Within N12, Ta$_{5}$W$_{4}$Ni (P4/mmm) is found to have a cell volume per atom of 16 Å^3/atom.
Within PET-MAD-S 1.6 (machine-learned potential), CaYCu$_{2}$Ga$_{4}$ (Amm2) is found to have a frequency of the lowest Γ-point optical mode (negative values denote imaginary frequencies) of 88.24 cm^-1.
Within r2SCAN, HfZrCo$_2$B$_6$ (C2/m, monoclinic) (on the lattice of HfTiCo2B6) is found to have an avg. NN distance r$_{NN}$ of 1.927 Å and a mean distance between the zirconium site and the 14 closest atoms of 2.467 Å.
Within rev-vdW-DF2, ordered PtNbMo$_{0.5}$W$_{0.5}$S$_{6}$ (C2) is found to have a mean distance between the niobium site and the 6 closest atoms of 2.495 Å.
PdAu (R$\bar{3}$m) was studied in PBEsol, where its cell volume per atom equals 16 Å^3/atom.
Within LDA, LiLuNiSi (F-43m) is found to have an electron band mass of 0.70 m0.
Within HSE06+D3(BJ), NbSn$_{2}$Se$_{2}$S$_{4}$ (C2/m) (under biaxial strain of -1.5% in the (001) plane) is found to have a calculated bandgap energy of 0.0 eV.
Within LAK, SnGe$_{4}$C (Cm) (ε_[001] = -1.5%, uniaxial) is found to have a calculated bandgap energy of 0.0 eV.
Within HSE06, Ti$_{8}$AgPdZn$_{2}$ (I4/mmm) (ε_[001] = -0.5%, uniaxial) is found to have a calculated bandgap energy of 0.0 eV.
ordered Ir$_{2}$Mg$_{0.5}$Zn$_{0.5}$Hf (I4/mmm) was studied in PET-MAD-S 1.6 (machine-learned potential) (remark: without LO-TO splitting), where its highest-frequency Γ mode without LO–TO splitting equals 332 cm^-1.
Within r2SCAN+D3(BJ), RuBi$_{4}$Br$_{2}$ (I4/m) (under biaxial strain of +3% in the (110) plane) (remark: doubtful: the cells may differ in a second way, such as a distortion that only some of them made, so their differences needn't come from the stated change) is found to have a cell volume per atom of 32 Å^3/atom.
ordered SnSe$_{0.25}$S$_{0.75}$ (Pm) was studied in HSE06 (remark: doubtful: it includes the strain energy of another functional's geometry), where its relative energy vs. the Cm ordering with 50% heteroatomic pairs equals 0.087 meV atom⁻¹.
SbOBr (P4/nmm) was studied in rev-vdW-DF2, where its strong optical absorption onset E$_{onset}$ at 10 μm⁻¹ equals 2.848 eV, its reflectivity R(λ = 589 nm) equals 27.90 %, its RI at 589 nm equals 3.239, its extinction coefficient at 589 nm equals 0.008, its RI at 193 nm equals 1.223 and its extinction coefficient at 193 nm equals 1.879.
LiF$_{5}$ (I4$_{1}$/amd) was studied in optB88-vdW, where its cell volume per atom equals 12 Å^3/atom.
MoCo (Pm-3m) (on the lattice of TiCo) was studied in r2SCAN, where its mean density of states in a window of roughly ±0.2 eV centred on E$_{F}$ equals 0.785 states/eV per atom, its mean magnitude of the group velocity on the Fermi surface equals 5.150 10⁵ m/s, its DOS spin polarization near E$_{F}$ equals 15.88 %, its elastic tensor component C$_{11}$ equals 252.2 GPa, its elastic tensor component C$_{12}$ equals 244.5 GPa and its elastic tensor component C$_{44}$ equals 143.3 GPa.
Measurements on Mn2B (I4/mcm) find a volume of 9.29 Å³/atom (diffraction). Mn$_{2}$B (I4/mcm) was studied in MACE-MPA-0 (machine-learned potential), where its cell volume per atom equals 9 Å^3/atom.
VMnFeMg (P4/nmm) was studied in LDA (remark: doubtful), where its calculated bandgap energy equals 0.0 eV.
Fe$_{7}$Ni$_{2}$ (P$\bar{3}$m1) (under biaxial strain of +2.4% in the (0001) plane) was studied in rVV10, where its energy relative to the unstrained structure equals 15.67 meV atom⁻¹ and its ⟨σ$_{∥}$⟩ (tension positive) equals 8.613 GPa.
Within r2SCAN, Mg$_{4}$Ni$_{3}$In (P4/mmm) is found to have a formation enthalpy of -0.1 eV atom⁻¹.
Within r2SCAN, CsBr$_{3}$ (R$\bar{3}$m) is found to have a calculated bandgap energy of 2.4 eV.
TlSbSeTe (R3m) was studied in r2SCAN (remark: doubtful: the gap is so narrow that the bands may be inverted), where its electron band mass equals 0.11 m0.
Within PBEsol, Fe$_{4}$CoIn$_{2}$ (R$\bar{3}$m) (ε_[0001] = +0.75%, uniaxial) is found to have an a of 4.199 Å, a c-axis lattice parameter of 18.44 Å, a crystallographic density D$_{x}$ of 9.056 g/cm^3, an avg. NN distance r$_{NN}$ of 2.455 Å, a smallest first-neighbour distance of cobalt of 2.516 Å and a longest Co–X distance (X = first-shell neighbor) of 2.612 Å.
ordered Al$_{0.875}$In$_{0.125}$P (P$\bar{3}$m1) was studied in r2SCAN, where its a equals 7.250 Å, its c-axis lattice parameter equals 5.842 Å, its crystallographic density D$_{x}$ equals 3.443 g/cm^3 and its avg. NN distance r$_{NN}$ equals 2.510 Å.
When SnO2 (P42/mnm) is measured, the volume is 11.91 Å³/atom (diffraction). Within PBEsol, SnO$_{2}$ (P2$_{1}$/c) is found to have a cell volume per atom of 14 Å^3/atom.